Computed values

Eu2Sn3O8 (C2/m) was studied in r²SCAN, where its mean Bader basin volume (Eu) equals 19.4 Å³, its mean Bader basin volume (Sn) equals 10.6 Å³ and its mean Bader basin volume (O) equals 15.3 Å³. W6Ni6C (Fd-3m) was studied in r²SCAN (remark: metallic, and in good metals electrons carry most of the heat), where its electronic thermal conductivity by Wiedemann Franz at 300 K equals 8.8 W/(m K), its bulk over shear modulus equals 2.10, its longitudinal sound speed equals 5.79 km/s, its transverse sound speed equals 3.13 km/s, its mean sound speed equals 3.49 km/s, its Debye temperature equals 451 K and its minimum lattice thermal conductivity equals 1.3 W/(m K). As measured, it has a Debye temperature of 407 K (calorimetric, T^3 term of low-temperature specific heat). the palladium tin silicide Pd₇SnSi₂ (I4/mmm, no. 139) was studied in r²SCAN, where its electrons per atom (filled shells, Pd 4d) equals 9.3, its band centre from the Fermi level (filled shells, Pd 4d) equals -3.56 eV, its electrons per atom (filled shells, Sn 5s) equals 1.4, its band centre from the Fermi level (filled shells, Sn 5s) equals -7.98 eV, its electrons per atom (filled shells, Sn 5p) equals 2.6 and its band centre from the Fermi level (filled shells, Sn 5p) equals -4.13 eV. Rb₄RhAsCl₁₂ (P4/mmm, no. 123) was studied in r2SCAN+rVV10, where its electrons per atom (filled shells, Rb 4p) equals 6.0, its band centre from the Fermi level (filled shells, Rb 4p) equals -9.44 eV, its electrons per atom (filled shells, Rh 4d) equals 7.5, its band centre from the Fermi level (filled shells, Rh 4d) equals -2.24 eV, its electrons per atom (filled shells, As 4s) equals 1.0 and its band centre from the Fermi level (filled shells, As 4s) equals -10.63 eV. La2MgNiBi (P4/mmm) was studied in r2SCAN+rVV10, where its states at Fermi level with spin-orbit coupling equals 0.51 per eV per atom. TaMnFeIr intermetallic (F4̄3m, no. 216) was studied in r²SCAN, where its electrons per atom (filled shells, Ta 5d) equals 4.0, its band centre from the Fermi level (filled shells, Ta 5d) equals -3.22 eV, its electrons per atom (filled shells, Mn 3d) equals 5.6, its band centre from the Fermi level (filled shells, Mn 3d) equals -2.59 eV, its electrons per atom (filled shells, Fe 3d) equals 7.0 and its band centre from the Fermi level (filled shells, Fe 3d) equals -1.59 eV. Sr2NiH6 (Cmce) was studied in r²SCAN, where its field gradient Vzz (Sr) equals -0.28 ×10²¹ V/m², its field gradient's asymmetry (Sr) equals 0.37, its quadrupole coupling size (Sr) equals 2.03 MHz, its highest NQR line (Sr) equals 0.335 MHz, its field gradient Vzz (Ni) equals 2.82 ×10²¹ V/m² and its field gradient's asymmetry (Ni) equals 0.21. Fe₆Ge₂P (P6̄2m, no. 189) was studied in r²SCAN, where its reflectance (450 nm) equals 52 %, its reflectance (550 nm) equals 59 %, its reflectance (633 nm) equals 60 % and its reflectance (650 nm) equals 60 %. Hg₃GeO₄ (P1, no. 1) was studied in r2SCAN+rVV10, where its electron density of states mass equals 0.63 m_e, its effective density of conduction states at 300 K equals 1.3e+19 per cm³, its distance to the next conduction band equals 1.94 eV, its hole mass equals 1.4 m_e, its hole density of states mass equals 2.8 m_e and its effective density of valence states at 300 K equals 1.2e+20 per cm³. Within r²SCAN, BaZnBe2(BO3)2F2 (P-3) is found to have a field gradient Vzz (B) of 2.68 ×10²¹ V/m², a field gradient's asymmetry (B) of 0.00, a quadrupole coupling size (B) of 2.63 MHz, a highest NQR line (B) of 1.32 MHz, a field gradient Vzz (O) of -5.80 ×10²¹ V/m² and a field gradient's asymmetry (O) of 0.99. Within r2SCAN+U shifted to the HSE06 gap, Fe₁₀OF₁₉ (P1, no. 1) is found to have a calculated onset above band gap of 1.12 eV, an onset of direct absorption at 10 per μm of 3.52 eV, a direct absorption at 589 nm of 0.090 per μm and an efficiency of an ideal solar cell 0.5 μm thick by direct absorption of 5.8 %. CaNiCuZn intermetallic (R3m, no. 160) was studied in r²SCAN, where its field gradient Vzz (Ca) equals -3.57 ×10²¹ V/m², its field gradient's asymmetry (Ca) equals 0.00, its quadrupole coupling size (Ca) equals 3.52 MHz, its highest NQR line (Ca) equals 0.755 MHz, its field gradient Vzz (Ni) equals 3.12 ×10²¹ V/m² and its field gradient's asymmetry (Ni) equals 0.00. Within r²SCAN, VNi₄Pt intermetallic (P2₁/m, no. 11) is found to have an energy of formation of -0.20 eV/atom. Within r2SCAN+rVV10, the silver mercury iodide AgHg₂I (R3m, no. 160) is found to have an energy of formation of -0.03 eV/atom. Within r2SCAN+rVV10 shifted to the HSE06 gap, the cadmium tin chloride CdSnCl₄ (P2/m, no. 10) is found to have a refractive index at long wavelengths of 2.01, an electronic permittivity of 4.05, a refractive index at 589 nm of 2.08, a birefringence at long wavelengths of 0.106, a birefringence at 589 nm of 0.112 and a Abbe number of 20. BaCa₂Pd₂ intermetallic (C2/m, no. 12) was studied in r²SCAN, where its volume equals 31.0 Å³/atom.